{"formula": "orthorhombic gadolinium scandate", "xc": "GGA-PBEsol", "lowest optical phonon at the zone centre (negative if imaginary) [cm⁻¹]": 80.85}
{"formula": "YSc2InN4", "sg": "Cmmm", "case": "+1% biaxial strain in the (001) plane", "xc": "revTPSS", "volume [Å³ per atom]": 13}
{"formula": "cubic iron(II) telluride", "sg": "#225", "xc": "GGA-PBEsol", "remark": "not the ground state", "net magnetic moment [μB per atom]": 1.3}
{"formula": "rhombohedral carbon", "sg": "#166", "case": "+1.2% uniaxial strain along [0001]", "xc": "vdW-DF-C09", "lowest optical phonon at the zone centre (negative if imaginary) [cm⁻¹]": 19.67}
{"formula": "cubic ZrSnPt6", "sg": "#225", "xc": "PET-OMAD-S (machine-learned potential)", "bulk modulus [GPa]": 215}
{"formula": "InGa2Al2As5", "sg": "Imm2", "xc": "PET-OMAD-S (machine-learned potential)", "remark": "without LO-TO splitting", "highest zone-center phonon frequency [cm⁻¹]": 349}
{"formula": "MgCd2Se2Te", "sg": "Imm2", "xc": "r²SCAN", "density [g/cm³]": 4.910, "mean distance to the nearest neighbour [Å]": 2.635, "lattice constant a [Å]": 4.413, "lattice constant b [Å]": 13.18, "lattice constant c [Å]": 6.219, "mean distance from the Cd site to its 4 nearest neighbours [Å]": 2.709}
{"formula": "trigonal InGaN2", "sg": "#156", "case": "-2% uniaxial strain along [0001]", "experiment": "In0.5Ga0.5N (alloy, wurtzite, P63mc): band gap = 1.75 eV (film, 295 K, optical absorption)", "xc": "GW (G0W0 from PBEsol)", "calculated band gap [eV]": 1.2}
{"formula": "Pd2In3", "sg": "P-3m1", "xc": "MACE-MPA-0 (machine-learned potential)", "remark": "without LO-TO splitting", "highest zone-center phonon frequency [cm⁻¹]": 170}
{"formula": "tetragonal Sc2Zr2Cu", "sg": "#139", "case": "on the lattice of Sc2Zr2Ag", "xc": "HSE", "calculated band gap [eV]": 0.0}
{"formula": "tetragonal Sn2PbSi", "sg": "#122", "case": "+1% uniaxial strain along [110]", "xc": "AM05", "density of states within about 0.2 eV of the Fermi level [states/eV per atom]": 0.082}
{"formula": "rhombohedral Hf2RuAl3", "sg": "#166", "xc": "PET-OMAD-S (machine-learned potential)", "formation energy [eV per atom]": -0.6}
{"formula": "Cs2Al2P2S", "sg": "C2/m", "case": "-1% biaxial strain in the (001) plane", "xc": "PBEsol+D3(BJ)", "volume [Å³ per atom]": 26}
{"formula": "tetragonal vanadium digermanide", "sg": "#139", "xc": "GGA-PBEsol", "resistivity at 300 K [μΩ cm]": 13}
{"formula": "rhombohedral InAl3N4", "sg": "#160", "xc": "r2SCAN+D3(BJ)", "lowest optical phonon at the zone centre (negative if imaginary) [cm⁻¹]": 93.19, "mean electronic relative permittivity": 4.913, "long-wavelength refractive index (mean over directions)": 2.216}
{"formula": "cubic CaZrF6", "sg": "Fm-3m", "xc": "rev-vdW-DF2", "volume [Å³ per atom]": 20}
{"formula": "tetragonal Cu2CdPbS4", "sg": "#121", "xc": "MS0", "density of states within about 0.2 eV of the Fermi level [states/eV per atom]": 0.194}
{"formula": "thortveitite-type indium germanate", "case": "+0.5% biaxial strain in the (001) plane", "xc": "r²SCAN", "energy relative to the unstrained cell [meV/atom]": 0.390, "mean in-plane stress, positive in tension [GPa]": 0.969}
{"formula": "tetragonal PtAl4", "sg": "#139", "xc": "DFT-LDA", "volume [Å³ per atom]": 15}
{"formula": "orthorhombic SnGeO4", "sg": "#47", "case": "+4.5% uniaxial strain along [100], other dimensions held", "xc": "MACE-MPA-0 (machine-learned potential)", "energy relative to the unstrained cell [meV/atom]": 25.35, "uniaxial stress, positive in tension [GPa]": 15.28}
{"formula": "hexagonal LaNiGe", "sg": "#187", "xc": "HSE", "remark": "without LO-TO splitting", "highest zone-center phonon frequency [cm⁻¹]": 235}
{"formula": "tetragonal magnesia", "sg": "#136", "experiment": "MgO (Fm-3m): band gap = 7.77 eV", "xc": "PBEsol0", "calculated band gap [eV]": 5.7}
{"formula": "CdPdAu6", "sg": "I4/mmm", "case": "at 6 GPa", "xc": "r²SCAN", "volume [Å³ per atom]": 17}
{"formula": "cubic CsPN2", "sg": "#227", "xc": "TASK", "remark": "doubtful", "hole mass (harmonic mean over directions) [m_e]": 0.721}